With DFT (PBEsol), we obtain for B1 cerium monosulfide a Hill-averaged Poisson ratio of 0.268, an isotropic aggregate VP of 5.164 km s⁻¹, an aggregate shear-wave velocity VS of 2.909 km s⁻¹ and an elastic Debye temperature θD of 344.3 K. With DFT (PBE), we obtain for γ-Si3N4 (space group Fd-3m) a Hill-averaged Poisson ratio of 0.170, a hardness (Vickers, empirical estimate) of 37.55 GPa, an isotropic aggregate VP of 12.58 km s⁻¹, an aggregate shear-wave velocity VS of 7.938 km s⁻¹ and an elastic Debye temperature θD of 1278 K. Measurements on Si3N4 (Fd-3m) find a Poisson's ratio of 0.28 (γ, 298 K), a hardness of 35.3 GPa (cubic spinel (c-Si3N4, γ)), a longitudinal speed of sound of 12.55 km/s (cubic spinel (gamma), ceramic, Brillouin scattering) and a transverse speed of sound of 7.84 km/s (cubic spinel (gamma), ceramic, Brillouin scattering). Measurements on Si3N4 (phase not stated) find a Debye temperature of 1150 K. Calculations on niobium nitride (NbN) (space group No. 225) (with the lattice vectors of ZrN) with DFT (PBEsol) yield a Hill-averaged Poisson ratio of 0.291, an isotropic aggregate VP of 6.460 km s⁻¹, an aggregate shear-wave velocity VS of 3.506 km s⁻¹ and an elastic Debye temperature θD of 511.5 K. Experimentally, unstrained NbN (Fm-3m) has a Poisson's ratio of 0.26 (sound velocity) and a Debye temperature of 363 K (calorimetric, heat capacity). Experimentally, unstrained NbN (hexagonal epsilon-NbN, P63/mmc) has a longitudinal speed of sound of 8.77 km/s (ceramic, 300 K, ultrasonic interferometry) and a transverse speed of sound of 4.91 km/s (ceramic, 300 K, ultrasonic interferometry). Calculations on InCa (space group No. 221) with DFT (r2SCAN) yield a Hill-averaged Poisson ratio of 0.240, an isotropic aggregate VP of 3.949 km s⁻¹, an aggregate shear-wave velocity VS of 2.311 km s⁻¹ and an elastic Debye temperature θD of 250.0 K. Calculations on Hf4CN3 (space group No. 221) with DFT (PBEsol) yield a Hill-averaged Poisson ratio of 0.231, an isotropic aggregate VP of 6.214 km s⁻¹, an aggregate shear-wave velocity VS of 3.676 km s⁻¹ and an elastic Debye temperature θD of 536.6 K. Calculations on rock-salt lead telluride (space group No. 225) with DFT (PBE) yield a Hill-averaged Poisson ratio of 0.240, an isotropic aggregate VP of 3.003 km s⁻¹, an aggregate shear-wave velocity VS of 1.756 km s⁻¹ and an elastic Debye temperature θD of 176.7 K. In experiments on it, the Poisson's ratio is 0.28 (300 K, ultrasonic pulse-echo), the longitudinal speed of sound is 2910 m/s (300 K, ultrasonic pulse-echo), the transverse speed of sound is 1610 m/s (rock-salt, ultrasonic) and the Debye temperature is 135.9 K (diffraction, average of cation and anion sublattice values from atomic displacements, laboratory powder XRD). With DFT (PBE), we obtain for zinc-blende GaP (space group F-43m) a Hill-averaged Poisson ratio of 0.229, a hardness (Vickers, empirical estimate) of 7.672 GPa, an isotropic aggregate VP of 6.011 km s⁻¹, an aggregate shear-wave velocity VS of 3.562 km s⁻¹ and an elastic Debye temperature θD of 426.6 K. In experiments on it, the Poisson's ratio is 0.31 (single crystal), the Knoop hardness is 945 kgf/mm² (300 K), the longitudinal speed of sound is 6.32 km/s (298 K), the transverse speed of sound is 3.75 km/s and the Debye temperature is 446 K (300 K). Calculations on cubic perovskite lead hafnate (relaxed from Pm-3m) with DFT (PBE) yield a Hill-averaged Poisson ratio of 0.279, an isotropic aggregate VP of 5.312 km s⁻¹, an aggregate shear-wave velocity VS of 2.942 km s⁻¹ and an elastic Debye temperature θD of 400.3 K. With DFT (PBE), we obtain for zinc-blende aluminum antimonide a Hill-averaged Poisson ratio of 0.257, a hardness (Vickers, empirical estimate) of 4.341 GPa, an isotropic aggregate VP of 4.638 km s⁻¹, an aggregate shear-wave velocity VS of 2.654 km s⁻¹ and an elastic Debye temperature θD of 281.7 K. In experiments on it, the Poisson's ratio is 0.268 (isotropic average of measured elastic constants), the Knoop hardness is 400 kgf/mm², the longitudinal speed of sound is 4.85 km/s (298 K), the transverse speed of sound is 2.84 km/s and the Debye temperature is 295.4 K (zincblende, from elastic constants, referred to 0 K). With DFT (PBEsol), we obtain for rubidium cadmium fluoride (RbCdF3) (space group No. 221) (with the lattice vectors of RbMnF3) a Hill-averaged Poisson ratio of 0.379, an isotropic aggregate VP of 5.332 km s⁻¹, an aggregate shear-wave velocity VS of 2.356 km s⁻¹ and an elastic Debye temperature θD of 321.8 K. As measured, unstrained RbCdF3 (cubic perovskite, Pm-3m) has a Poisson's ratio of 0.316 (298 K, Hill average of single-crystal elastic constants, ultrasonic pulse). As measured, unstrained RbCdF3 (perovskite (cubic), Pm-3m) has a longitudinal speed of sound of 4.387 km/s (298 K, Hill average from single-crystal constants, ultrasonic pulse), a transverse speed of sound of 2.274 km/s (298 K, Hill average from single-crystal constants, ultrasonic pulse) and a Debye temperature of 294.5 K (298 K, from elastic constants, from room-temperature elastic constants, Hill average). With DFT (PBE), we obtain for NaCl-type magnesium telluride a Hill-averaged Poisson ratio of 0.228, an isotropic aggregate VP of 4.293 km s⁻¹, an aggregate shear-wave velocity VS of 2.548 km s⁻¹ and an elastic Debye temperature θD of 281.2 K. Calculations on Co2NiTe4 (space group No. 227) with DFT (LDA) yield a Hill-averaged Poisson ratio of 0.317, an isotropic aggregate VP of 4.532 km s⁻¹, an aggregate shear-wave velocity VS of 2.347 km s⁻¹ and an elastic Debye temperature θD of 287.0 K. With DFT (PBEsol), we obtain for B1 lead selenide a Hill-averaged Poisson ratio of 0.264, an isotropic aggregate VP of 3.349 km s⁻¹, an aggregate shear-wave velocity VS of 1.897 km s⁻¹ and an elastic Debye temperature θD of 205.8 K. As measured, it has a Poisson's ratio of 0.28, a longitudinal speed of sound of 3220 m/s (NaCl type), a transverse speed of sound of 1750 m/s (300 K, ultrasonic pulse-echo) and a Debye temperature of 138 K (200 K, calorimetric). With DFT (PBEsol), we obtain for thorium dodecaboride (ThB12) (space group No. 225) a Hill-averaged Poisson ratio of 0.156, an isotropic aggregate VP of 9.687 km s⁻¹, an aggregate shear-wave velocity VS of 6.184 km s⁻¹ and an elastic Debye temperature θD of 999.0 K. With DFT (PBEsol), we obtain for 3C-germanium carbide a Hill-averaged Poisson ratio of 0.181, a hardness (Vickers, empirical estimate) of 22.83 GPa, an isotropic aggregate VP of 8.119 km s⁻¹, an aggregate shear-wave velocity VS of 5.068 km s⁻¹ and an elastic Debye temperature θD of 727.4 K. With DFT (PBEsol), we obtain for cubic perovskite lithium niobate a Hill-averaged Poisson ratio of 0.281, an isotropic aggregate VP of 9.017 km s⁻¹, an aggregate shear-wave velocity VS of 4.973 km s⁻¹ and an elastic Debye temperature θD of 719.1 K. In the lab, LiNbO3 (R3c) shows a Poisson's ratio of 0.25 and a transverse speed of sound of 3.57 km/s. In the lab, LiNbO3 (hexagonal, R3c) shows a Debye temperature of 560 K (single crystal). In the lab, LiNbO3 (trigonal, R3c) shows a longitudinal speed of sound of 6.672 km/s (single crystal, 298 K, Hill average of single-crystal constants, adiabatic, ultrasonic pulse). Calculations on CSiO4 (space group F-43m) with DFT (PBE) yield a Hill-averaged Poisson ratio of 0.326, an isotropic aggregate VP of 11.30 km s⁻¹, an aggregate shear-wave velocity VS of 5.738 km s⁻¹ and an elastic Debye temperature θD of 803.2 K. Calculations on cubic potassium aluminate with DFT (LDA) yield a Hill-averaged Poisson ratio of 0.347. With DFT (LDA), we obtain for diamond-cubic germanium a Hill-averaged Poisson ratio of 0.198, a hardness (Vickers, empirical estimate) of 8.297 GPa, an isotropic aggregate VP of 5.142 km s⁻¹, an aggregate shear-wave velocity VS of 3.155 km s⁻¹ and an elastic Debye temperature θD of 370.9 K. In the lab, it shows a Poisson's ratio of 0.26 (diamond, 300 K), a microindentation hardness of 7.644 GPa, a longitudinal speed of sound of 5.5 km/s (single crystal), a transverse speed of sound of 3.1 km/s (293 K) and a Debye temperature of 366 K (cubic, 300 K). With DFT (PBE), we obtain for L12 Tl3Y a Hill-averaged Poisson ratio of 0.348, an isotropic aggregate VP of 2.517 km s⁻¹, an aggregate shear-wave velocity VS of 1.215 km s⁻¹ and an elastic Debye temperature θD of 135.1 K. With DFT (PBEsol), we obtain for rock-salt hafnium carbide a Hill-averaged Poisson ratio of 0.196, an isotropic aggregate VP of 6.304 km s⁻¹, an aggregate shear-wave velocity VS of 3.875 km s⁻¹ and an elastic Debye temperature θD of 552.9 K. When HfC (Fm-3m) is measured, the Poisson's ratio is 0.17 (rock salt) and the Debye temperature is 552 K (NaCl type, from elastic constants). With DFT (PBE), we obtain for Zr4C3N (space group No. 221) a Hill-averaged Poisson ratio of 0.200, an isotropic aggregate VP of 8.294 km s⁻¹, an aggregate shear-wave velocity VS of 5.081 km s⁻¹ and an elastic Debye temperature θD of 713.3 K. Calculations on Zr2CaSrO6 (space group No. 225) with DFT (PBEsol) yield a Hill-averaged Poisson ratio of 0.268, an isotropic aggregate VP of 7.699 km s⁻¹, an aggregate shear-wave velocity VS of 4.336 km s⁻¹ and an elastic Debye temperature θD of 597.0 K. With DFT (PBEsol), we obtain for Pt7Ga (space group No. 225) a Hill-averaged Poisson ratio of 0.377, an isotropic aggregate VP of 4.279 km s⁻¹, an aggregate shear-wave velocity VS of 1.901 km s⁻¹ and an elastic Debye temperature θD of 259.6 K. With DFT (PBE), we obtain for cubic PbZrO3 (space group Pm-3m) a Hill-averaged Poisson ratio of 0.286, an isotropic aggregate VP of 5.764 km s⁻¹, an aggregate shear-wave velocity VS of 3.154 km s⁻¹ and an elastic Debye temperature θD of 427.5 K. With DFT (r2SCAN), we obtain for half-Heusler BiPtLu a Hill-averaged Poisson ratio of 0.306, an isotropic aggregate VP of 3.517 km s⁻¹, an aggregate shear-wave velocity VS of 1.860 km s⁻¹ and an elastic Debye temperature θD of 214.0 K. Experimentally, BiPtLu (F-43m) has a Debye temperature of 190 K (cubic half-Heusler, calorimetric, specific heat). Calculations on cubic perovskite cesium magnesium fluoride with PBE+U yield a Hill-averaged Poisson ratio of 0.258, an isotropic aggregate VP of 4.893 km s⁻¹, an aggregate shear-wave velocity VS of 2.794 km s⁻¹ and an elastic Debye temperature θD of 372.1 K. With r²SCAN+D3(BJ), we obtain for tin tetrachloride (SnCl4) (space group No. 215) a Hill-averaged Poisson ratio of 0.218. With DFT (PBEsol), we obtain for zinc-blende GaAs (space group F-43m) a Hill-averaged Poisson ratio of 0.253, a hardness (Vickers, empirical estimate) of 6.295 GPa, an isotropic aggregate VP of 4.920 km s⁻¹, an aggregate shear-wave velocity VS of 2.828 km s⁻¹ and an elastic Debye temperature θD of 328.6 K. When it is measured, the Poisson's ratio is 0.24, the Knoop hardness is 750 kgf/mm² (300 K), the longitudinal speed of sound is 5.24 km/s, the transverse speed of sound is 3.35 km/s (300 K) and the Debye temperature is 345 K (calorimetric, low-temperature T^3 limit of the heat capacity). With DFT (PBE), we obtain for zinc-blende SiGe (space group No. 216) a Hill-averaged Poisson ratio of 0.203, a hardness (Vickers, empirical estimate) of 8.352 GPa, an isotropic aggregate VP of 6.263 km s⁻¹, an aggregate shear-wave velocity VS of 3.823 km s⁻¹ and an elastic Debye temperature θD of 447.9 K. With DFT (PBE), we obtain for beta-Pd3Mg a Hill-averaged Poisson ratio of 0.358, an isotropic aggregate VP of 4.494 km s⁻¹, an aggregate shear-wave velocity VS of 2.113 km s⁻¹ and an elastic Debye temperature θD of 281.8 K. Calculations on Cd3Pd (space group No. 221) with DFT (PBE) yield a Hill-averaged Poisson ratio of 0.370, an isotropic aggregate VP of 3.439 km s⁻¹, an aggregate shear-wave velocity VS of 1.561 km s⁻¹ and an elastic Debye temperature θD of 195.9 K.